Simulation summary

Calculations on S substituting for P (site 3 of 3) in InAl2P3 (Cc) (1 in 24) with r²SCAN yield a substitution energy E_sub of 0.36 eV.
When CaTiO3 (I4/mcm) is measured, the volume is 11.76 Å³/atom (298 K, diffraction). With MACE-MPA-0 (machine-learned potential), we obtain for tetragonal calcium titanate an average volume per atom of 11.5 Å^3/atom.
With SG4, we obtain for the (100) surface of InAlAsSb (Pmn21) (19.5 Å film) an electron affinity of 3.88 eV.
With TASK, we obtain for a vanadium atom occupying a titanium lattice site in Sr₂HfTiO₆ (C2/m) (1 of 4 replaced) a net μ_spin per cell of 1 Bohr magnetons and a maximum local spin moment of 1.043 Bohr magnetons.